According to DFT (r2SCAN), Ta8WRe3Au12 (#99) has an incompressibility of 218 GPa.
At the DFT (r2SCAN) level, rock-salt TmS shows a ΔEf of -2.20 eV/atom.
At the r2SCAN+U+rVV10 level, La3CuO6 (#10) shows a computed E_gap of 1.11 eV.
According to DFT (r2SCAN), kesterite Ag2FeSnS4 has a V/N of 22.9 Å^3/atom. Measurements on Ag2FeSnS4 (I-42m) find a volume of 22.57 Å³/atom (diffraction).
According to DFT (r2SCAN), LiTaO2 (P63/mmc) has a shear modulus of 118 GPa and a Young modulus of 290 GPa.
At the DFT (r2SCAN) level, the monoclinic NaSbS2 (001) surface shows a surface energy γ of 0.23 J/m².
At the hybrid DFT (HSE06) level, BaAl4SnTe8 (C2) shows a computed Eg (direct) of 2.37 eV and a computed band gap including spin-orbit coupling of 1.92 eV.
At the DFT (r2SCAN) level, the Mg3Rh4Al (11-20) surface (#166) shows a surface energy γ of 1.82 J/m².
According to r2SCAN+rVV10, AgCuCdSiTe4 (#82) has a shear modulus of 19 GPa and a Young modulus of 50 GPa.
At the PBEsol, with HSE06's band energies level, Ba2Pd(PO4)2 (#12) (remark: not converged) shows an electron transport relaxation time τe of 2 fs, an electron mobility along the highest-mobility axis (full matrix elements) of 3 cm2/V·s and an electron weighted mobility μw (mobility × DOS mass^(3/2)) of 36 cm2/V·s.
At the DFT (r2SCAN) level, LiSi (#88) shows an incompressibility of 56 GPa.
According to DFT (r2SCAN), the CaMg4SnBi2 (10-17) surface (#166) has a surface energy γ of 0.57 J/m².